Calculations on Ba2Ti2N3F3 [Cm] (+2.4% biaxial strain in the (010) plane) with LDA yield a DOS within ~0.2 eV of EF of 0.266 states/eV per atom.

With r²SCAN, we obtain for trigonal cobalt platinum nickel silicide (CoPt2Ni2Si4) [P3m1, #156] (-0.5% uniaxial deformation along [0001]) a DOS within ~0.2 eV of EF of 0.455 states/eV per atom.

Calculations on cubic Te [Pm-3m, #221] (-2% uniaxial deformation along [110]) with rSCAN yield a DOS within ~0.2 eV of EF of 0.557 states/eV per atom, a mean Fermi speed of 15.69 10⁵ m/s and a uniaxial stress σ (positive in tension) of -0.383 GPa.

Calculations on cubic calcium strontium tin selenide (CaSrSn2Se6) [Fm-3m, #225] with r²SCAN yield a DOS within ~0.2 eV of EF of 0.478 states/eV per atom and a total energy with respect to the Imm2 structure of 247.2 meV atom⁻¹.

Calculations on hexagonal Na-Zn compound NaZn2 [P6/mmm, #191] with GGA-PBEsol yield a DOS within ~0.2 eV of EF of 0.342 states/eV per atom.

Calculations on trigonal InGaNAs [P3m1, #156] (+1% uniaxial deformation along [0001]) with PBE+D3(BJ) yield a DOS within ~0.2 eV of EF of 0.114 states/eV per atom, an E(ε) − E(0) of 1.184 meV atom⁻¹ and a uniaxial stress σ (positive in tension) of 1.549 GPa.

With WC, we obtain for trigonal Zr4Al2CN [P-3m1, #164] a DOS within ~0.2 eV of EF of 0.377 states/eV per atom.

Calculations on HfZrNbN3 [Imm2] (+1.6% biaxial strain in the (001) plane) with rev-vdW-DF2 yield a DOS within ~0.2 eV of EF of 0.329 states/eV per atom, an E(ε) − E(0) of 8.785 meV atom⁻¹ and a mean in-plane stress (negative in compression) of 7.618 GPa.

With RPBE, we obtain for L10 FeNi [P4/mmm, #123] ((001) biaxial strain, ε = +2%) a DOS within ~0.2 eV of EF of 0.629 states/eV per atom, a mean Fermi speed of 4.686 10⁵ m/s, a spin polarisation near the Fermi level of -47.34 % and a maximum local spin moment of 2.640 Bohr magnetons. Experiment gives unstrained FeNi (alloy, Fm-3m) an ordered moment of 2.6 μB (for Fe, neutron diffuse scattering).

Calculations on TiTaSi2 [Immm] (+1% biaxial strain in the (010) plane) with GGA-PBE yield a DOS within ~0.2 eV of EF of 0.505 states/eV per atom, a mean Fermi speed of 5.355 10⁵ m/s, an E(ε) − E(0) of 3.360 meV atom⁻¹ and a mean in-plane stress (negative in compression) of 3.449 GPa.

Calculations on monoclinic cobalt platinum nickel silicide (CoPtNi2Si4) [Pm, #6] (+2% equibiaxial strain in (001), other strain components zero) with GGA-PBEsol yield a DOS within ~0.2 eV of EF of 0.299 states/eV per atom, an E(ε) − E(0) of 13.53 meV atom⁻¹ and a mean in-plane stress (negative in compression) of 8.347 GPa.

Calculations on tetragonal ordered In0.5Ga0.5Se [P4/mmm, #123] (+4.5% equibiaxial strain in (001), other strain components zero) with GGA-PBEsol yield a DOS within ~0.2 eV of EF of 0.445 states/eV per atom, an E(ε) − E(0) of 32.88 meV atom⁻¹ and a mean in-plane stress (negative in compression) of 4.723 GPa.

Calculations on SnGeTe4 [P-3m1] with rev-vdW-DF2 (remark: doubtful) yield a DOS within ~0.2 eV of EF of 0.725 states/eV per atom.

With GGA-PBE, we obtain for Co3SeSi2S [R3m] a DOS within ~0.2 eV of EF of 0.540 states/eV per atom, a spin polarisation near the Fermi level of 23.90 % and a maximum local spin moment of 0.250 Bohr magnetons.

With LDA, we obtain for rhombohedral Zr2CO [R-3m, #166] a DOS within ~0.2 eV of EF of 0.300 states/eV per atom and a mean Fermi speed of 6.422 10⁵ m/s.

Calculations on WTaSeTe3 [P3m1] with r²SCAN+rVV10 yield a DOS within ~0.2 eV of EF of 0.497 states/eV per atom.